NiAu2(CN)8·8H2O (P-1): calculated and measured properties

Volume
- calculated, r2SCAN+rVV10: 11.66 Å³/atom
- experiment: 12.43 Å³/atom (293 K, diffraction)